DFT results

Fe2PtPd in I4/mmm, #139 was studied in TPSS, where its density of states N(E) averaged over approximately E_F ± 0.4 eV equals 0.677 states/eV per atom, its spin polarisation near the Fermi level equals -47.69 % and its maximum spin magnetic moment on a single atom equals 2.928 Bohr magnetons. Within r2SCAN+SOC, theta-TaN in P-6m2 is found to have a density of states N(E) averaged over approximately E_F ± 0.4 eV of 0.030 states/eV per atom. Within PBE0@PBE, ordered In0.5Ga1.5O3 in Cm, #8 is found to have a calculated band gap of 4.31 eV. Experiment gives In0.5Ga1.5O3 (alloy, monoclinic beta-Ga2O3 type (dominant), C2/m) a band gap of 4.55 eV (film). SnC3Si12 in P3m1, #156 was studied in DFT-PBE (remark: doubtful: it includes the strain energy of another functional's geometry), where its ΔH_f equals 0.30 eV atom⁻¹. ordered CdS0.2Te0.8 in R3m, #160 was studied in DFT-PBE, where its mean atomic volume equals 34.3 Å³ per atom. the (100) TiVO4 surface in Pmn21, #31 (slab thickness = 5.6 Å) was studied in DFT-PBEsol, where its surface energy γ equals 0.26 J/m2. Bi substituting for Ge (next to 4 Ge) in Ge2Si2C in Cm (1 in 12) was studied in DFT-PBE, where its a-axis lattice constant equals 6.342 Å, its b-axis length equals 3.657 Å, its cell length c equals 15.67 Å, its average nearest-neighbor distance at the 4-coordinate dopant site equals 2.675 Å and its volume change per atom equals 2.259 %. The neutral V_Cu defect (site 1 of 2) in 4H-copper in P63/mmc, #194 (pure-element reservoirs, 36-atom supercell) was studied in rSCAN (remark: doubtful: it includes the strain energy of another functional's geometry), where its energy of formation equals 1.06 eV.